C23H11F5O2S2 (P-1), pressurized to 0.5 GPa by rVV10 → unit-cell parameter a 8.040 Å, unit cell dimension b 9.743 Å, lattice parameter c 12.22 Å, volumetric mass density 1.814 g cm⁻³, mean NN distance 1.263 Å, shortest C–X distance (X in the first shell) 1.082 Å; vs measured: C23H11F5O2S2 (P-1): a = 8.326, b = 9.951, c = 12.787 Å (293 K, X-ray diffraction, on the paper's own axes)
GeSnO2Br2 (P4mm) by r²SCAN+rVV10 → unit-cell parameter a 3.648 Å, lattice parameter c 8.163 Å, volumetric mass density 5.857 g cm⁻³, mean NN distance 2.434 Å
TaLiO3 (Pnma), pressurized to 3 GPa by HSE06 hybrid DFT → unit-cell parameter a 5.049 Å, unit cell dimension b 8.328 Å, lattice parameter c 4.676 Å, volumetric mass density 7.968 g cm⁻³, mean NN distance 1.902 Å; vs measured: TaLiO3 (3m, R3c) at ambient pressure: density 7.45 g/cm³ (single crystal)
chalcopyrite SnCdP2 (I-42d) by HSE06 hybrid DFT → unit-cell parameter a 5.932 Å, lattice parameter c 11.58 Å, volumetric mass density 4.776 g cm⁻³, mean NN distance 2.532 Å, shortest P–X distance (X in the first shell) 2.516 Å, distance from P to its farthest first-shell neighbor 2.582 Å; vs measured: a = 5.9 Å, density 4.85 g/cm³ (chalcopyrite, 298 K, X-ray)
CoPt2Ni5 (I4/mmm), -0.75% uniaxial strain along [001] by DFT (PBEsol) → unit-cell parameter a 3.706 Å, lattice parameter c 13.61 Å, volumetric mass density 13.20 g cm⁻³, mean NN distance 2.469 Å, shortest Pt–X distance (X in the first shell) 2.599 Å, distance from Pt to its farthest first-shell neighbor 2.621 Å
Pb4RhFeTm (Pnma) by DFT (PBE) → unit-cell parameter a 20.66 Å, unit cell dimension b 3.639 Å, lattice parameter c 9.040 Å
C52H32N6 (P-1) by HSE06+D3 → unit-cell parameter a 8.500 Å, unit cell dimension b 8.728 Å, lattice parameter c 14.40 Å, volumetric mass density 1.325 g cm⁻³, mean NN distance 1.162 Å, shortest C–X distance (X in the first shell) 1.079 Å; vs measured: a = 8.654, b = 8.868, c = 14.316 Å (single crystal, 295 K, single-crystal X-ray diffraction, on the paper's own axes)
TiZn2Al5 (C2/m) by r2SCAN meta-GGA → unit-cell parameter a 16.93 Å, unit cell dimension b 3.866 Å, lattice parameter c 3.895 Å, volumetric mass density 4.109 g cm⁻³, mean NN distance 2.631 Å, cell angle beta (conventional cell) 96.32 deg
HfCrF6 (I4/mmm), pressurized to 9 GPa by DFT (PBEsol) → unit-cell parameter a 5.503 Å, lattice parameter c 8.129 Å, volumetric mass density 4.647 g cm⁻³, mean NN distance 1.935 Å, shortest Cr–X distance (X in the first shell) 1.929 Å, distance from Cr to its farthest first-shell neighbor 1.929 Å
SnAu2SbBi2 (Cm) by DFT (PBEsol) → unit-cell parameter a 7.965 Å, unit cell dimension b 4.626 Å, lattice parameter c 9.203 Å, volumetric mass density 10.85 g cm⁻³, mean NN distance 2.852 Å, cell angle beta (conventional cell) 108.2 deg
SnPb5S5Te (P3m1), (0001) in-plane biaxial strain of -1.5% by r²SCAN+rVV10 → unit-cell parameter a 4.073 Å, lattice parameter c 23.24 Å, volumetric mass density 7.174 g cm⁻³, mean NN distance 2.849 Å, shortest Sn–X distance (X in the first shell) 2.992 Å, distance from Sn to its farthest first-shell neighbor 3.180 Å
Ag3Cu3La2Sr (P-62m), uniaxially strained by +0.8% along [11-20] by r2SCAN meta-GGA → unit-cell parameter a 7.836 Å, lattice parameter c 3.921 Å, volumetric mass density 6.961 g cm⁻³, mean NN distance 2.810 Å, shortest La–X distance (X in the first shell) 3.240 Å, distance from La to its farthest first-shell neighbor 3.294 Å
Pb3SnSe4 (C2/m), at 2 GPa by HSE06 hybrid DFT → unit-cell parameter a 14.21 Å, unit cell dimension b 4.282 Å, lattice parameter c 7.423 Å, volumetric mass density 7.885 g cm⁻³, mean NN distance 3.006 Å, shortest Pb–X distance (X in the first shell) 3.035 Å
Al2CoCu2 (I4/mmm) by DFT (PBEsol) → unit-cell parameter a 2.926 Å, lattice parameter c 13.84 Å, volumetric mass density 6.729 g cm⁻³, mean NN distance 2.479 Å
C6H10S2 (P21/c), (001) in-plane biaxial strain of +1.5% by HSE06+D3 → unit-cell parameter a 5.334 Å, unit cell dimension b 14.05 Å, lattice parameter c 11.41 Å, volumetric mass density 1.224 g cm⁻³, mean NN distance 1.169 Å, shortest C–X distance (X in the first shell) 1.082 Å
Zn7PbO8 (P3m1) by r2SCAN meta-GGA → unit-cell parameter a 6.619 Å, lattice parameter c 5.384 Å, volumetric mass density 6.444 g cm⁻³, mean NN distance 1.996 Å, shortest O–X distance (X in the first shell) 1.958 Å, distance from O to its farthest first-shell neighbor 2.025 Å
Al2Mg3Se6 (R3) by HSE06 hybrid DFT → unit-cell parameter a 7.162 Å, lattice parameter c 19.68 Å, volumetric mass density 3.423 g cm⁻³, mean NN distance 2.428 Å
ZrSr5BaO8 (Immm) by HSE06 hybrid DFT → unit-cell parameter a 7.166 Å, unit cell dimension b 7.329 Å, lattice parameter c 10.27 Å, volumetric mass density 4.894 g cm⁻³, mean NN distance 2.358 Å
MoO2 (Pa-3) by r2SCAN meta-GGA → unit-cell parameter a 5.006 Å, volumetric mass density 6.776 g cm⁻³, mean NN distance 2.046 Å, shortest interatomic distance involving Mo 2.046 Å; vs measured: MoO2 (monoclinic, P21/c): density 6.44 g/cm³
C4Cl6 (C2/m), pressurized to 6 GPa by HSE06+D3 → unit-cell parameter a 7.378 Å, unit cell dimension b 8.691 Å, lattice parameter c 5.566 Å, volumetric mass density 2.492 g cm⁻³, mean NN distance 1.581 Å, shortest Cl–X distance (X in the first shell) 1.749 Å
PbHgS2 (P-4m2) by HSE06 hybrid DFT → unit-cell parameter a 4.401 Å, lattice parameter c 6.324 Å, volumetric mass density 6.396 g cm⁻³, mean NN distance 2.653 Å
IrMg3O6 (R-3), (0001) in-plane biaxial strain of -2% by r2SCAN meta-GGA → unit-cell parameter a 8.406 Å, lattice parameter c 10.35 Å, volumetric mass density 5.681 g cm⁻³, mean NN distance 1.945 Å, shortest Mg–X distance (X in the first shell) 1.982 Å, distance from Mg to its farthest first-shell neighbor 2.193 Å
CoNiV2P4 (P-3m1) by r2SCAN meta-GGA → unit-cell parameter a 3.275 Å, lattice parameter c 10.93 Å, volumetric mass density 5.614 g cm⁻³, mean NN distance 2.297 Å
HgYCsSe3 (Cmcm) by HSE06 hybrid DFT → unit-cell parameter a 4.275 Å, unit cell dimension b 16.27 Å, lattice parameter c 11.10 Å, volumetric mass density 5.673 g cm⁻³, mean NN distance 2.851 Å, shortest Cs–X distance (X in the first shell) 3.683 Å; vs measured: a = 4.223, b = 15.839, c = 10.997 Å (153 K, diffraction, on the paper's own axes), density 5.954 g/cm³ (orthorhombic, single crystal, 153 K, calculated from X-ray cell)
SmIr3B (Pm-3m) by DFT (PBEsol) → unit-cell parameter a 4.209 Å, volumetric mass density 16.43 g cm⁻³, mean NN distance 2.279 Å, shortest B–X distance (X in the first shell) 2.104 Å, distance from B to its farthest first-shell neighbor 2.104 Å
AlSc3N4 (P2/m), (100) in-plane biaxial strain of -0.75% by r2SCAN meta-GGA → unit-cell parameter a 5.437 Å, unit cell dimension b 3.093 Å, lattice parameter c 10.26 Å, volumetric mass density 4.255 g cm⁻³, mean NN distance 2.158 Å, shortest N–X distance (X in the first shell) 2.095 Å
WOBr4 (I4), -0.75% biaxial strain in the (001) plane by r²SCAN+rVV10 → unit-cell parameter a 8.981 Å, lattice parameter c 3.847 Å, volumetric mass density 5.561 g cm⁻³, mean NN distance 2.230 Å, shortest Br–X distance (X in the first shell) 2.459 Å, distance from Br to its farthest first-shell neighbor 2.459 Å; vs measured: unstrained WOBr4 (I4): a = 9.002, c = 3.935 Å
Hf3S2Se2Te2 (P3m1) by r²SCAN+D3(BJ) → unit-cell parameter a 3.766 Å, lattice parameter c 18.96 Å, volumetric mass density 7.221 g cm⁻³, mean NN distance 2.653 Å
Ru2SrO6 (P-31m) by r2SCAN meta-GGA → unit-cell parameter a 5.266 Å, lattice parameter c 5.116 Å, volumetric mass density 5.212 g cm⁻³, mean NN distance 1.999 Å, shortest Ru–X distance (X in the first shell) 1.932 Å, distance from Ru to its farthest first-shell neighbor 1.932 Å; vs measured: a = 5.201, c = 5.23 Å (293 K, X-ray powder diffraction)
WUN4 (P4/mmm) by r2SCAN meta-GGA → unit-cell parameter a 3.596 Å, lattice parameter c 5.064 Å, volumetric mass density 12.12 g cm⁻³, mean NN distance 2.174 Å, shortest N–X distance (X in the first shell) 2.162 Å, distance from N to its farthest first-shell neighbor 2.664 Å
Ga2In5PSb6 (R3m), (0001) in-plane biaxial strain of -2% by r2SCAN meta-GGA → unit-cell parameter a 4.399 Å, lattice parameter c 77.89 Å, volumetric mass density 5.630 g cm⁻³, mean NN distance 2.678 Å, shortest In–X distance (X in the first shell) 2.643 Å, distance from In to its farthest first-shell neighbor 2.842 Å
Sb2PTe3 (Cm), -0.5% uniaxial strain along [001] by r²SCAN+D3(BJ) → unit-cell parameter a 49.18 Å, unit cell dimension b 4.142 Å, lattice parameter c 7.165 Å, volumetric mass density 6.036 g cm⁻³, mean NN distance 2.773 Å, shortest P–X distance (X in the first shell) 2.533 Å